DFT results

Formula; Symmetry; Case; Theory; Remark; Result; lab value
zinc-blende cobalt mononitride; -; at 3 GPa; WC; -; "density of states within about 0.2 eV of the Fermi energy 0.713 states/eV per atom; mean Fermi speed 5.013 10⁵ m/s"; -
cubic F8HgSr3; Pm-3m, No. 221; -; PET-OMAD-S (machine-learned potential); -; bulk modulus K 79 GPa; -
CsK2Cu3As2; R-3m; -; PBEsol+D3; -; atomic volume 24.3 Å³ per atom; -
monoclinic Cu2In2Se5Zn; Cm, No. 8; -; optPBE-vdW; -; formation energy from the elements -0.48 eV/atom; -
hexagonal Ti5Zr; P-62m, No. 189; -; PBEsol; -; atomic volume 17.7 Å³ per atom; -
Rb2MgCdF6; Fm-3m; -; LDA; -; atomic volume 14.2 Å³ per atom; -
trigonal CaS3Sr2; P-3m1, No. 164; -; LDA; -; atomic volume 24.4 Å³ per atom; -
Be3Zn3SeTe5; P3m1; -; PBEsol; -; atomic volume 24.0 Å³ per atom; -
hexagonal AlPtY; P-62m, No. 189; -; vdW-DF-C09; -; atomic volume 19.4 Å³ per atom; -
triclinic Sb2Se5Si2Te; P1, No. 1; at 2 GPa; M06-SX; -; computed bandgap 1.09 eV; -
TaZnGa2; P4/mmm; -; PBEsol; -; Debye temperature from elastic constants 297.4 K; -
cubic Ca2CuGa; Fm-3m, No. 225; -; PET-OMat-S (machine-learned potential); -; "polycrystalline longitudinal sound velocity 3.933 km/s; v_t (polycrystal) 2.066 km/s; Debye temperature from elastic constants 239.8 K"; -
tetragonal AlFeHfMo; P4mm, No. 99; -; mBEEF; -; "density of states within about 0.2 eV of the Fermi energy 0.802 states/eV per atom; mean Fermi speed 2.827 10⁵ m/s; spin polarization ratio near the Fermi energy 9.91 %; highest spin moment of any atom 1.831 μB"; -
tetragonal GaNaO4Zn2; I-42m, No. 121; (110)-plane biaxial strain: +2%; PBEsol; without LO-TO splitting; ω_max(Γ) 620 cm-1; -
HP3-silicon disulfide; -; -; MS2; -; computed bandgap 3.69 eV; -
tetragonal BeHg3S4; I-42m, No. 121; -; TASK; -; orientationally averaged effective hole mass (harmonic average) 0.320 m₀; -
orthorhombic Al3Co2Rh; Cmmm, No. 65; -; HSE06; -; formation energy from the elements -0.73 eV/atom; -
rhombohedral ordered Ge0.3Si0.7; R3m, No. 160; (0001)-plane biaxial strain: +1.5%; r2SCAN; -; computed minimum vertical band gap 1.109 eV; -
rhombohedral Br6CsTlZr; R3, No. 146; -; HSE06; -; computed bandgap 3.73 eV; -
rhombohedral NPdTi2; R3m, No. 160; -; PET-OMAD-S (machine-learned potential); -; atomic volume 12.3 Å³ per atom; -
orthorhombic InOSc3; Pmmm, No. 47; -; r²SCAN-L; -; atomic volume 18.0 Å³ per atom; -
cubic SbV6Zn; Pm-3, No. 200; -; PET-OMat-S (machine-learned potential); -; atomic volume 14.4 Å³ per atom; -
monoclinic Al5Ir3; P2/m, No. 10; in the Ag3Al5 lattice; HSE12s+SOC; -; computed bandgap 0.00 eV; -
Co2NiAl; P4/mmm; at 3 GPa; MACE-MPA-0 (machine-learned potential); without LO-TO splitting; ω_max(Γ) 323 cm-1; -
rhombohedral AgI6Na2Y; R3, No. 146; -; r2SCAN; -; bulk modulus K 12 GPa; -
triclinic AlGaIn2S4; P1, No. 1; -; MGGAC; -; conduction-band effective mass 0.30 m₀; -
orthorhombic N (nitrogen); C222_1, No. 20; at 1 GPa; HSE06+D3; -; "cell length b 5.942 Å; density ρ 1.276 g/cm³; average distance from each atom to its closest neighbor 1.102 Å"; N (solid) at ambient pressure: density 1.03 g/cm³ (solidified gas)
orthorhombic antimony selenide; Pnma, No. 62; +2% strain along the [001] axis, no transverse cell relaxation; HSE06+D3; without LO-TO splitting; ω_max(Γ) 243 cm-1; Sb2Se3 (Pnma): highest zone-centre phonon 213 cm⁻¹ (at 300 K, by Raman spectroscopy, on a single crystal)
trigonal NTi6; P-31m, No. 162; (0001)-plane biaxial strain: +0.5%; HSE06; without LO-TO splitting; ω_max(Γ) 556 cm-1; -
cubic Mg6S8Zr; Fm-3m, No. 225; -; r2SCAN; -; "lowest optical-branch frequency at the BZ center (negative for an imaginary mode) 96.60 cm-1; isotropic average of the lattice thermal conductivity tensor at 300 K 3.658 W/m·K; κ_l,avg (300 K, no isotope scattering) 3.708 W/m·K"; -
Co2NiFe3; C2/m; -; PBEsol; -; "density ρ 8.716 g/cm³; average distance from each atom to its closest neighbor 2.417 Å; cell length a 7.287 Å; cell length b 3.740 Å; cell parameter along the c axis 4.870 Å; angle between the a and c axes of the conventional cell 98.91 degrees"; -
rhombohedral AlCdSbSe; R3m, No. 160; (0001)-plane biaxial strain: -2.4%; PBEsol; -; atomic volume 27.6 Å³ per atom; -